DFT results

Calculations on a (010)-oriented surface of Ca2YAu3 (space group Cmmm, #65) (thickness t = 15.2 Å) with DFT-LDA yield a work function of 2.33 eV.

As measured, undoped MgCu2SiS4 (Pmn21) has a band gap of 3.2 eV (powder, UV/Vis/NIR diffuse reflectance). With mBEEF, we obtain for Ga on the Cu site in wurtzite-stannite MgCu2SiS4 (substitution level 1/8) a theoretical widest gap near the Fermi level of 1.989 eV and a theoretical gap between filled and empty levels of 1.989 eV.